Formula; Space group; Case; Method; Remark; Mean atomic volume [Å³ per atom]; observed
Ir₅Lu₂B₄; Fmmm, no. 69; -; r2SCAN+SOC; -; 13.4; -
Tl₄Ca₂SrO₉; R32, no. 155; -; r²SCAN; -; 15.4; -
Rb₂Si₂Se₅; C2/c, no. 15; -3.6% biaxial strain parallel to (001); GGA-PBEsol; -; 30.8; -
Pd₃Pt₂Si₄; P3m1, no. 156; at 2.5 gigapascals; HSE; -; 15.6; -
Y₂AsBi; P4/mmm, no. 123; -; r²SCAN; -; 28.2; -
CO2-III; Cmce; at 6 GPa; rVV10; -; 10.9; CO2 (Pa-3) at ambient pressure: volume 14.82 Å³/atom (150 K, diffraction)
Mo3InO9; P6mm; +2.4% uniaxial strain along [0001]; r²SCAN; -; 14.6; -
Lu₂Pb₂O₅; P4/mmm, no. 123; -; WC; -; 16.0; -
CaMn2Bi2; P-3m1; -; WC; not the ground state; 27.3; -
C₁₂H₁₂N₂S₂; P-1, no. 2; at 3 gigapascals; r2SCAN+rVV10; -; 8.7; -
Pt₂WMoNbSi₆; P1, no. 1; -; r²SCAN; -; 14.5; -
PdNiPt₂Zr₄; Pm, no. 6; -0.8% biaxial strain parallel to (001); GGA-PBEsol; -; 18.0; -